At the DFT-r2SCAN level, H5 Ir1 Mg2 (space group I4mm) shows a calculated direct band gap of 2.52 eV.
At the DFT-HSE06 level, Bi1 Cl5 Hg4 Se2 (space group P2<sub>1</sub>/c) shows a calculated direct band gap of 3.14 eV. Experiment gives it a band gap of 2.53 eV (powder, diffuse reflectance).
At the DFT-HSE06 level, K1 Pd2 Se3 (space group P-3m1) shows a calculated direct band gap of 1.34 eV.
According to DFT-HSE06, TaPtGa (space group F-43m) has a calculated direct band gap of 1.65 eV and a ρ<sub>calc</sub> of 13.62 g/cc.
According to DFT-r2SCAN, Ge2 K2 O7 Pb2 (space group R-3m) has a calculated direct band gap of 3.92 eV.
According to DFT (LDA), yavapaiite-type BaGe(PO<sub>4</sub>)<sub>2</sub> has a calculated direct band gap of 4.78 eV.
At the DFT-HSE06 level, F3 In1 K1 (space group P-1) shows a calculated direct band gap of 4.73 eV.
At the DFT-HSE06 level, Ba2 Br1 Cl5 Pb1 (space group Cm) shows a calculated direct band gap of 4.59 eV and a calculated band gap in the presence of spin-orbit coupling of 3.76 eV.
According to DFT-HSE06, SiCH2Br2 (space group No. 20) has a calculated direct band gap of 5.79 eV.
According to DFT-HSE06, Br2 Pb3 Te2 (space group C2/m) has a calculated direct band gap of 1.64 eV.
According to DFT-HSE06, Cs2 Hf1 O3 (space group Cmcm) has a calculated direct band gap of 5.45 eV.
At the DFT-r2SCAN level, CaNiO3 (space group R-3c) shows a calculated direct band gap of 0.11 eV.
At the DFT-r2SCAN level, Ca1 Cd3 Sb4 Sr2 (space group I-42d) shows a calculated direct band gap of 0.88 eV and a calculated band gap in the presence of spin-orbit coupling of 0.53 eV.
At the DFT-HSE06 level, Hf2 N2 O1 (space group Ibca) shows a calculated direct band gap of 3.27 eV.
At the DFT-HSE06 level, Ba1 N1 Nb1 O2 (space group Pmc2<sub>1</sub>) shows a calculated direct band gap of 2.78 eV.
According to DFT-HSE06, Se3 Y2 (space group Pnma) has a calculated direct band gap of 1.05 eV.
At the DFT-HSE06 level, Ag1 Lu1 S2 (space group I4<sub>1</sub>md) shows a calculated direct band gap of 3.21 eV.
According to DFT-HSE06, KGeCl2F (space group P21/m) has a calculated direct band gap of 5.28 eV.
At the DFT-HSE06 level, Mg3GaN3 (space group R3m) shows a calculated direct band gap of 2.44 eV.
At the DFT-HSE06 level, KTaO3 (space group Pm-3m) shows a calculated direct band gap of 4.24 eV. Experimentally, it has a smallest direct gap of 4.15 eV (295 K, spectroscopic ellipsometry).
According to DFT-HSE06, Br4 Hg3 Po1 (space group P1) has a calculated direct band gap of 2.31 eV.
According to DFT-HSE06, Ba1 Br1 Cl3 Sn1 (space group P2<sub>1</sub>/m) has a calculated direct band gap of 4.21 eV.
According to DFT-HSE06, Ba1 In1 O1 Sb1 (space group Pmn2<sub>1</sub>) has a calculated direct band gap of 1.65 eV and a calculated band gap in the presence of spin-orbit coupling of 1.54 eV.
At the DFT-HSE06 level, Rb1 Sb1 Sn3 Te5 (space group Cm) shows a calculated direct band gap of 0.40 eV.